DFT results

Ir2Pd2AlAs (P4mm, no. 99) | PET-MAD-S 1.6 (machine-learned potential) | lowest optical phonon frequency at Γ (imaginary shown as negative): 52.34 cm^-1
HfNbSi2 (Cmmm, no. 65) | GGA-PBE | crystallographic density Dx: 8.143 g/cc | mean NN distance: 2.642 Å | unit-cell parameter a: 3.719 Å | b: 4.717 Å | c-axis length: 7.616 Å | average nearest-neighbor distance at the 12-coordinate Nb site: 2.874 Å
TaNb2WCo8 (R3m), spins alternating (11-20) planes | GGA-PBE | density of electronic states g(E) within roughly 0.4 eV on either side of the Fermi level: 1.582 states/eV per atom | maximum spin magnetic moment on a single atom: 0.000 Bohr magnetons | energy difference ΔE relative to the calculation started from ferromagnetic (FM) order: 1.58 meV per Co atom
AlBN2 (Pmc21), +3% uniaxial strain along [100], other dimensions held | LDA (remark: doubtful) | orientationally averaged effective hole mass (harmonic average): 1.075 mₑ
Sc3Ga2N5 (Immm, no. 71) | GGA-PBE (remark: doubtful: it includes the strain energy of another functional's geometry) | ΔEf: -1.1 eV atom⁻¹
SnMoS5 (Pmn2_1, no. 31) | GGA-PBEsol (remark: doubtful) | average nearest-neighbor distance at the 6-coordinate Sn site: 2.874 Å
cobalt tantalate (CoTa2O6) (C2/m, no. 12), -1.6% biaxial strain in the (001) plane | GGA-PBEsol | unit-cell parameter a: 9.640 Å | b: 3.693 Å | c-axis length: 6.561 Å | crystallographic density Dx: 8.076 g/cc | mean NN distance: 1.876 Å | shortest Ta–neighbor distance in the first coordination shell: 1.825 Å
low quartz (silica), -3% biaxial strain in the (0001) plane | non-SCC DFTB (tight binding) | V/N: 12 Å³ per atom; vs expt.: unstrained SiO2 (P3221): volume = 12.57 Å³/atom (diffraction)
SiGe (I-4m2) | vdW-DF-cx (remark: doubtful: it includes the strain energy of another functional's geometry) | ΔEf: 0.3 eV atom⁻¹
ZrTi2GeO8 (P2), +1.5% uniaxial strain along [010] | HSE06 | theoretical electronic band gap: 4.2 eV
Al5P4As (R3m, no. 160), on the lattice of Ga5P4As | GGA-PBE | lowest optical phonon frequency at Γ (imaginary shown as negative): 63.06 cm^-1 | mean high-frequency relative permittivity: 8.375
Zr2CSi (R-3m, no. 166) | GGA-PBE | V/N: 16 Å³ per atom
In2Al5AsSb4P2 (Cm, no. 8), +0.5% uniaxial strain along [100] | GGA-PBEsol | V/N: 27 Å³ per atom
Ba2Pb (Pnma, no. 62) | PET-OMAD-S (machine-learned potential) | ΔEf: -0.6 eV atom⁻¹; vs expt.: formation enthalpy = -201 kJ/mol
In4Sn3Pb (I-42m, no. 121) | PBE+D3 | density of electronic states g(E) within roughly 0.2 eV on either side of the Fermi level: 0.523 states/eV per atom
Cu2InAlO4 (C2/m, no. 12), +1.6% uniaxial strain along [010] | LDA | longest O–X distance (X = first-shell neighbor): 2.161 Å | mean transverse normal strain: -0.343 %
fluorite-type nickel disilicide | r²SCAN | V/N: 13 Å³ per atom; vs expt.: volume = 13.17 Å³/atom (diffraction)
Sr2RhO2S2 (Imm2, no. 44), -0.75% uniaxial strain along [001] | GGA-PBE | unit-cell parameter a: 4.028 Å | b: 4.553 Å | c-axis length: 14.21 Å | crystallographic density Dx: 4.768 g/cc | mean NN distance: 2.284 Å | shortest S–neighbor distance in the first coordination shell: 2.353 Å
InGa3Al4N8 (Cm, no. 8), +1.5% uniaxial strain along [001] | PET-OMAD-S (machine-learned potential) | V/N: 11 Å³ per atom
WMo3S8 (Pmm2, no. 25), +2.4% biaxial strain in the (010) plane, other dimensions held | GFN1-xTB (tight binding) (remark: doubtful: it relaxed to a cell whose proportions differ from the given one's by over 8%) | CBM effective mass: 0.78 mₑ
CdZnSSe (P3m1), -1% biaxial strain in the (0001) plane | PET-OMAD-S (machine-learned potential) | strain energy Es: 1.427 meV atom⁻¹ | average in-plane stress (σxx + σyy)/2 (tensile > 0): -0.995 GPa
Pb5CdSe6 (C2/m, no. 12) | LAK | theoretical electronic band gap: 1.3 eV
rock-salt tin monosulfide | r²SCAN+rVV10 | B0: 62 GPa; vs expt.: SnS (alpha): bulk modulus = 36.6 GPa
LiCdP (F-43m, no. 216), on the lattice of LiZnP | r²SCAN+rVV10 | orientationally averaged effective hole mass (harmonic average): 0.230 mₑ